CeRhSi3 (I4mm): theory against experiment

Band gap
- calculated, DFT-r2SCAN: 0.00 eV
- experiment: 0 eV (a metal, no gap)